DFT results

| Formula | Space group | System | Method | Remark | E$_{form}$ [eV atom⁻¹] | measured |
|---|---|---|---|---|---|---|
| rhombohedral TiTaCo$_3$Ag | R3m, No. 160 | - | DFT (r2SCAN) | - | 0.10 | - |
| tetragonal W$_4$Ni | I4/m, No. 87 | - | DFT (r2SCAN) | doubtful: it includes the strain energy of another functional's geometry | 0.24 | - |
| orthorhombic Mg$_3$AlSn$_4$ | Pmmm, No. 47 | - | DFT (r2SCAN) | - | 0.02 | - |
| hexagonal HfZrAsP | P$\bar{6}$m2, No. 187 | - | rSCAN | doubtful: it includes the strain energy of another functional's geometry | -1.45 | - |
| monoclinic Ru$_2$GeSi | P2$_1$, No. 4 | - | DFT (r2SCAN) | - | -0.45 | - |
| cubic perovskite CaMnO$_3$ | - | - | DFT (r2SCAN) | not the ground state | -2.56 | CaMnO3 (Pnma): formation enthalpy -1238 kJ/mol (powder) |
| orthorhombic TiRu$_6$Si$_5$ | Cmmm, No. 65 | - | WC | doubtful: it includes the strain energy of another functional's geometry | -0.75 | - |
| anatase TiO2 | I41/amd | - | hybrid DFT (HSE06) | - | -3.26 | formation enthalpy -941.4 kJ/mol (anatase, 298 K) |
| Mn2SiGe | P21 | - | AM05 | doubtful: it includes the strain energy of another functional's geometry | -0.36 | - |
| TaCr2 | Fd-3m | - | PET-OMat-S (machine-learned potential) | - | -0.13 | formation enthalpy -26.99 kJ/mol, or -0.09323 eV/atom (298 K, heat capacity combined with earlier thermochemical measurements) |
| Ni5Al3 | P3m1 | spins ferromagnetic | DFT-PBEsol | - | -0.13 | - |
| triclinic C$_{14}$H$_{14}$N$_4$O$_4$ | P$\bar{1}$, No. 2 | - | rVV10 | - | -0.28 | - |
| rhombohedral Pt$_6$Te$_5$S | R32, No. 155 | - | DFT (LDA) | - | -0.18 | - |
| tetragonal Ta$_4$TiVFe$_2$ | P4/mmm, No. 123 | - | DFT (r2SCAN) | doubtful: a missing or small moment may come from starting with too little spin, or none | 0.01 | - |
| orthorhombic Y$_2$ScGaN$_4$ | Cmmm, No. 65 | - | DFT-PBEsol | - | -1.35 | - |
| tetragonal FeCo$_5$Al$_2$ | I4/mmm, No. 139 | - | MACE-MPA-0 (machine-learned potential) | - | -0.26 | - |